hybrid DFT (HSE06) run on MgHfO3 (space group R-3), temperature: 300 finished: phonon thermal conductivity along c at 300 K from Boltzmann transport calculations with the HSE06 hybrid functional = 8.34 W m⁻¹ K⁻¹
HSE06+D3 run on β-gallium monosulfide (space group No. 194), temperature: 300 finished: phonon thermal conductivity along c at 300 K from Boltzmann transport calculations with the HSE06 hybrid functional = 3.64 W m⁻¹ K⁻¹ [experiment: thermal conductivity = 10 W/(m K) (single crystal, in the basal plane, 295 K, steady-state heat flow)]
hybrid DFT (HSE06) run on MgHgTeSe (space group R3m), temperature: 300 finished: phonon thermal conductivity along c at 300 K from Boltzmann transport calculations with the HSE06 hybrid functional = 2.27 W m⁻¹ K⁻¹
hybrid DFT (HSE06) run on cubic magnesium monoxide (MgO) (space group No. 225), temperature: 300 finished: phonon thermal conductivity along c at 300 K from Boltzmann transport calculations with the HSE06 hybrid functional = 54.22 W m⁻¹ K⁻¹, relative increase in HSE06 κph at T = 300 K with all elements monoisotopic = 12.3 % [experiment: thermal conductivity = 37 W/(m K) (NaCl structure)]
hybrid DFT (HSE06) run on hexagonal Ga1 Lu1 O3 (space group No. 185), temperature: 300 finished: phonon thermal conductivity along c at 300 K from Boltzmann transport calculations with the HSE06 hybrid functional = 15.55 W m⁻¹ K⁻¹
hybrid DFT (HSE06) run on tetragonal Ag1 In1 Mg2 S4 (space group No. 121), temperature: 300 finished: phonon thermal conductivity along c at 300 K from Boltzmann transport calculations with the HSE06 hybrid functional = 2.90 W m⁻¹ K⁻¹
hybrid DFT (HSE06) run on monoclinic Cu1 In1 Mg2 Se4 (space group No. 8), temperature: 300 finished: phonon thermal conductivity along c at 300 K from Boltzmann transport calculations with the HSE06 hybrid functional = 2.38 W m⁻¹ K⁻¹
hybrid DFT (HSE06) run on ZnInGaTe4 (space group I-4), temperature: 300 finished: phonon thermal conductivity along c at 300 K from Boltzmann transport calculations with the HSE06 hybrid functional = 4.09 W m⁻¹ K⁻¹
hybrid DFT (HSE06) run on orthorhombic Cu3 Se2 Ta1 Te2 (space group No. 35), temperature: 300 finished: phonon thermal conductivity along c at 300 K from Boltzmann transport calculations with the HSE06 hybrid functional = 3.35 W m⁻¹ K⁻¹
hybrid DFT (HSE06) run on orthorhombic Al1 As2 K2 Li1 (space group No. 72), temperature: 300 finished: phonon thermal conductivity along c at 300 K from Boltzmann transport calculations with the HSE06 hybrid functional = 4.32 W m⁻¹ K⁻¹
HSE06+D3 run on Mg2Ga2S5 (space group P-3m1), temperature: 300 finished: phonon thermal conductivity along c at 300 K from Boltzmann transport calculations with the HSE06 hybrid functional = 2.18 W m⁻¹ K⁻¹
hybrid DFT (HSE06) run on monoclinic Cu2 Ga2 Se1 Te3 (space group No. 5), temperature: 300 finished: phonon thermal conductivity along c at 300 K from Boltzmann transport calculations with the HSE06 hybrid functional = 7.35 W m⁻¹ K⁻¹
hybrid DFT (HSE06) run on rhombohedral Ca4 O6 Pd1 (space group No. 167), temperature: 300 finished: phonon thermal conductivity along c at 300 K from Boltzmann transport calculations with the HSE06 hybrid functional = 5.02 W m⁻¹ K⁻¹
hybrid DFT (HSE06) run on Zn5OS4 (space group I-4m2), temperature: 300 finished: phonon thermal conductivity along c at 300 K from Boltzmann transport calculations with the HSE06 hybrid functional = 12.58 W m⁻¹ K⁻¹
hybrid DFT (HSE06) run on cubic ordered Ga0.75Al0.25P (space group No. 215), temperature: 300 finished: phonon thermal conductivity along c at 300 K from Boltzmann transport calculations with the HSE06 hybrid functional = 62.93 W m⁻¹ K⁻¹
hybrid DFT (HSE06) run on NiSi3P4 (space group I-42m), temperature: 300 finished: phonon thermal conductivity along c at 300 K from Boltzmann transport calculations with the HSE06 hybrid functional = 43.03 W m⁻¹ K⁻¹ [experiment: thermal conductivity = 10 W/(m K) (polycrystal, 300 K, PPMS thermal transport option)]